Calculated properties

Crystal, Space group, Case, experiment, Functional, Remark, Result
Rh2O3(II)-type Al2O3, -, -, "Al2O3 (α (sapphire), R-3c): band gap 8.8 eV", HSE06@PBE, -, calculated smallest direct gap 7.432 eV
In4Se3S, P-3m1, "17% unlike-species pairs, P-3m1 ordering", -, HSE06, doubtful: it includes the strain energy of another functional's geometry, ΔE relative to the P3m1 configuration 0.032 meV per atom
Ti4Hf4CN7, Amm2, under 5 GPa pressure, -, PBEsol, -, V/N 10.3 A^3/atom
YAl2, Fd-3m, on the lattice of LuAl2, -, rSCAN, -, N(E) within ~0.2 eV of EF 0.588 states/eV per atom
Co2GeSi, P21, [001] axis strained uniaxially by +1.2%, -, PBEsol, -, longest Si bond length in the first coordination shell 2.818 angstrom; mean lateral strain ε_lat -0.352 %
NiAs-type CrTe, P63/mmc, -, "ordered moment 2.45 μB (NiAs type, for Cr)", HSEsol, -, maximum local spin moment 3.992 Bohr magnetons
LaBi2FeO6, R3, under 10 GPa pressure, -, PBE0, -, magnetic moment per atom 0.50 Bohr magnetons per atom
FeGeSi, Cmmm, (001)-plane biaxial strain: -2%, -, PBEsol, doubtful, E_strained − E_unstrained 13.19 meV per atom
rock-salt InN, Fm-3m, -0.8% uniaxial strain along [001], -, PBE, -, E_strained − E_unstrained 0.516 meV per atom; uniaxial normal stress (compression negative) -1.492 GPa
CdHgSe2, R3m, -, -, PBEsol, -, calculated density 6.838 g cm⁻³; mean distance to the closest neighbouring atom 2.646 angstrom; lattice parameter a 4.328 angstrom; cell parameter along the c axis 42.30 angstrom; mean distance d_avg of the 4 nearest atoms from the Se site 2.648 angstrom
WTaS3Te, P3m1, -, -, PBE+D3(BJ), -, N(E) within ~0.2 eV of EF 0.427 states/eV per atom
Cd2Zn3S4Se, R3m, (0001)-plane biaxial strain: -2.4%, -, PBEsol, -, V/N 21.3 A^3/atom
α-AlF3, R-3c, (0001)-plane biaxial strain: +2%, -, PET-OMat-S (machine-learned potential), -, E_strained − E_unstrained 0.933 meV per atom; avg. in-plane stress (+ = tension) 0.099 GPa
diamond-cubic Ge, -, -, "shear modulus 54.5 GPa (isotropic aggregate from single-crystal data), Young's modulus 130 GPa, C11 128.53 GPa (single crystal, 293 K, high purity), C12 47.9 GPa (single crystal, 293 K, ultrasonic), C44 68.3 GPa (single crystal, 300 K), Poisson's ratio 0.278 (close to -s12/s11, cube-axis value)", MACE-MPA-0 (machine-learned potential), -, Hill-averaged shear modulus GH 42.89 GPa; E_VRH 107.8 GPa; stiffness matrix element C11 113.8 GPa; stiffness matrix element C12 53.97 GPa; stiffness matrix element C44 54.63 GPa; ν_VRH 0.257
cubic perovskite BaRuO3, -, -, -, CHGNet 0.3.0 (machine-learned potential), -, longitudinal sound velocity vl (polycrystalline) 5.975 km/s; S-wave velocity of the polycrystalline material 2.805 km/s; Debye characteristic temperature from elastic data 395.9 K
Al2SiO5, C2/c, -, "Al2SiO5 (Pnma): band gap 9.1 eV (single crystal, XPS valence edge plus core-level electron energy loss onset)", r2SCAN, -, calculated smallest direct gap 6.903 eV
Ba2CoGaF9, P21, -, -, PBE+U, -, "calculated k-mesh bandgap (can be wider than the actual bandgap, values under 0.1 eV given as 0) 3.48 eV"
rock-salt LuBi, Fm-3m, -0.8% uniaxial strain along [111], -, PBEsol, without LO-TO splitting, highest optical phonon frequency at Γ 121 1/cm
GeSi3O8, Cmmm, (010)-plane biaxial strain: -3%, -, PET-MAD-S 1.6 (machine-learned potential), -, min. optical phonon freq. at Γ (imag. as negative) 188.8 1/cm
NaCrSe2, R-3m, -, -, PBEsol, -, effective mass of electrons 0.37 m_0
Sb2Se2Te, R-3m, -, -, GW (G0W0 from PBE), -, calculated band gap Eg 0.31 eV
CoTi, Pm-3m, -, -, optB86b-vdW, -, N(E) within ~0.2 eV of EF 1.187 states/eV per atom; average Fermi velocity 3.176 10⁵ m/s; DOS spin polarization near EF 7.35 %; maximum local spin moment 0.623 Bohr magnetons
Mg2ZnO3, Immm, +1% biaxial strain in the (010) plane, -, PBE, -, V/N 9.9 A^3/atom
SnC2O6, C2, -, -, PBEsol, -, formation energy per atom -1.16 eV atom⁻¹